* Y2InGaSe6 (#187): LDA enthalpy of formation -1.07 eV per atom
* SiO2 (P6222), +2.25% shear strain between [1-100] and [11-20]: PBE+D3(BJ) calculated band gap 5.63 eV; vs experiment: unstrained SiO2 (quartz, P3121): band gap 9.0 eV (approximate)
* NaInO2 (R-3m), +1.6% biaxial strain in the (0001) plane: PBE out-of-plane strain normal to (0001) -0.891 %
* HfSi7C8 (#156): HSE06@PBE calculated band gap 1.83 eV
* YbMg2Bi2 (#164): PBE lowest optical phonon frequency at Γ (imaginary shown as negative) 56.67 cm⁻¹
* nickel tungstate (#13), uniaxially strained by +1.2% along [100]: CHGNet 0.3.0 (machine-learned potential) V/N 11.3 Å³ per atom; vs experiment: unstrained NiWO4 (P2/c): volume 10.65 Å³/atom (diffraction)
* PdCoOS (#160): SevenNet-l3i5 (machine-learned potential) V/N 13.2 Å³ per atom
* Fe4Co3 (#166): MACE-MPA-0 (machine-learned potential) second-order elastic constant C11 240.6 GPa, second-order elastic constant C12 107.6 GPa, second-order elastic constant C13 68.28 GPa, second-order elastic constant C33 252.3 GPa, second-order elastic constant C44 22.59 GPa
* lanthanum yttrium oxide (#156), -1.5% (10-10) biaxial strain: PBEsol cell parameter along the c axis 5.823 angstrom, theoretical density 6.328 g/cm^3, average nearest-neighbor distance 2.296 angstrom, shortest O–neighbor distance in the first coordination shell 2.189 angstrom, first-shell O bond distance (max.) 3.105 angstrom, out-of-plane strain normal to (10-10) 2.035 %
* 6H-silicon carbide (#186), +1% (0001) biaxial strain: SevenNet-l3i5 (machine-learned potential) V/N 10.7 Å³ per atom; vs experiment: unstrained SiC (6-layer polytype, P63mc): volume 10.36 Å³/atom (diffraction)
* ordered Hf0.8Ti0.2O2 (#12): MACE-MPA-0 (machine-learned potential) enthalpy of formation -3.50 eV per atom
* α-germanium: vdW-DF-cx electronic density of states near the Fermi level (within about 0.2 eV) 0.028 states/eV per atom, isotropic shear modulus μ (Hill approximation) 42.83 GPa, VRH-averaged elastic modulus E 105.0 GPa, second-order elastic constant C11 105.8 GPa, second-order elastic constant C12 42.67 GPa, second-order elastic constant C44 52.55 GPa; vs experiment: shear modulus 54.5 GPa (isotropic aggregate from single-crystal elastic constants), Young's modulus 133 GPa (polycrystal, 298 K), C11 128.9 GPa (single crystal, 298 K), C12 48.8 GPa (diamond structure, elastic wave velocity), C44 67 GPa (single crystal, 293 K, ultrasonic)
* zirconium nitride chloride, freestanding sheet, -2.4% in-plane biaxial strain: WC E(ε) − E(0) 16.31 meV/atom, mean in-plane stress (σ_xx + σ_yy)/2 (negative in compression) -4.629 N/m
* PtAuIn4 (#166), +1.5% (0001) biaxial strain: SevenNet-l3i5 (machine-learned potential) V/N 24.0 Å³ per atom
* Y3NiAlS7 (#173): PBE (remark: not the ground state) lattice parameter a 9.570 angstrom, theoretical density 3.946 g/cm^3, average nearest-neighbor distance 2.430 angstrom
* BAlAsSb (#160): PBE+SOC electron band mass 0.33 m_e
* Cu3Au-type TiPt3: PBE enthalpy of formation -0.86 eV per atom
* β-TaNO: LDA enthalpy of formation -2.34 eV per atom
* CaCl2-type CaBr2 (Pnnm), -1.2% biaxial strain in the (100) plane: PBEsol first-shell Ca bond distance (max.) 2.888 angstrom, out-of-plane strain normal to (100) 1.380 %
* RuFeS4 (#10): LDA calculated band gap 0.72 eV
* stannite CZTS, uniaxially strained by +0.8% along [001]: PBEsol E(ε) − E(0) 0.178 meV/atom, longitudinal stress in uniaxial tension (+) or compression (−) 0.425 GPa
* Ti2Rh5Co2Al5 (P4mm): SevenNet-l3i5 (machine-learned potential) second-order elastic constant C44 89.01 GPa
* Pb2ZrTiO6 (Pmm2): mBJ (remark: doubtful) directionally averaged hole effective mass (harmonic mean) 0.679 m_e
* hexagonal WC (P-6m2): PBEsol V/N 10.4 Å³ per atom; vs experiment: volume 10.38 Å³/atom (300 K, diffraction)
* Ge3S2Se4 (#156): LDA (remark: doubtful) electronic density of states near the Fermi level (within about 0.2 eV) 0.196 states/eV per atom
* YInGa2Al2N6 (#8): PBEsol lattice parameter a 12.24 angstrom, unit-cell parameter b 3.305 angstrom, cell parameter along the c axis 7.832 angstrom, theoretical density 5.235 g/cm^3, average nearest-neighbor distance 1.946 angstrom, conventional-cell β 105.6 deg
* thallium monoselenide (#194), +1% (0001) biaxial strain: r²SCAN electronic density of states near the Fermi level (within about 0.2 eV) 0.519 states/eV per atom, Fermi-surface average of v_F 5.642 10⁵ m/s, average of the two in-plane principal stresses (tension taken as positive) 0.301 GPa
* WPt (#129): r2SCAN+rVV10 electronic DOS g(E_F) 0.515 states/eV per atom, Fermi-surface average of v_F 5.992 10⁵ m/s
* CuPt-ordered In0.5Ga0.5Sb, -0.75% (0001) biaxial strain: HSE06 calculated band gap 0.00 eV; vs experiment: unstrained In0.5Ga0.5Sb (alloy, F-43m): band gap 0.43 eV
* AgCuCoGe (#216), external pressure of 10 GPa: PBE electronic density of states near the Fermi level (within about 0.2 eV) 0.657 states/eV per atom, Fermi-surface average of v_F 4.613 10⁵ m/s
* TiCoAl2 (#225): MACE-MPA-0 (machine-learned potential) (remark: without LO-TO splitting) top zone-centre optical mode 337 cm⁻¹
* ScTaO4 (Cmc21): PBE V/N 12.8 Å³ per atom